{"compound": "Rb2NaLuF6", "space_group": "I4/m", "method": "LDA", "calculated VBM–CBM gap [eV]": 5.45}
{"compound": "ScIn2AlN4", "space_group": "Cmmm", "system": "at 6 GPa", "method": "GGA-PBEsol", "calculated VBM–CBM gap [eV]": 1.24}
{"compound": "Ca3S2Se", "space_group": "P-3m1", "system": "-3.6% biaxial strain in the (10-10) plane, other dimensions held", "method": "WC", "calculated VBM–CBM gap [eV]": 1.81}
{"compound": "gallium niobate", "space_group": "I-4", "method": "HSE12", "calculated VBM–CBM gap [eV]": 7.02}
{"compound": "Ca6Se3O2", "space_group": "C2/m", "system": "+1% biaxial strain in the (001) plane, other dimensions held", "method": "GW (G₀W₀@HSE06)", "calculated VBM–CBM gap [eV]": 1.49}
{"compound": "nitrogen", "space_group": "Cmcm", "system": "-1.5% uniaxial strain along [010]", "method": "vdW-DF-cx", "calculated VBM–CBM gap [eV]": 6.49, "experiment": "N2 (Pa-3): optical gap = 8.5 eV (film, 6 K, VUV absorption)"}
{"compound": "BaSbO3", "space_group": "R-3", "system": "on the lattice of BaBiO3", "method": "r²SCAN", "calculated VBM–CBM gap [eV]": 1.08, "experiment": "unstrained BaSbO3 (breathing-distorted cubic perovskite, Fm-3m): smallest direct gap = 2.54 eV (powder, 300 K, diffuse reflectance spectroscopy)"}
{"compound": "Y4AsS3", "space_group": "I4/mmm", "method": "HSE", "calculated VBM–CBM gap [eV]": 0.00}
{"compound": "orthorhombic ruthenium diboride", "system": "-1% biaxial strain in the (100) plane", "method": "HISS", "calculated VBM–CBM gap [eV]": 0.00, "experiment": "unstrained RuB2 (orthorhombic layered, puckered boron honeycomb, Pmmn): band gap = 0 eV (metallic, no gap)"}
{"compound": "KNa4CuO2Se", "space_group": "P4/mmm", "method": "evGW0@r²SCAN", "calculated VBM–CBM gap [eV]": 3.55}
{"compound": "Zn3MgSTe3", "space_group": "Pm", "method": "r²SCAN", "calculated VBM–CBM gap [eV]": 1.06}
{"compound": "SrBa2SeO6", "space_group": "Fm-3m", "system": "on the lattice of Ba2CaSeO6", "method": "LDA", "calculated VBM–CBM gap [eV]": 3.45}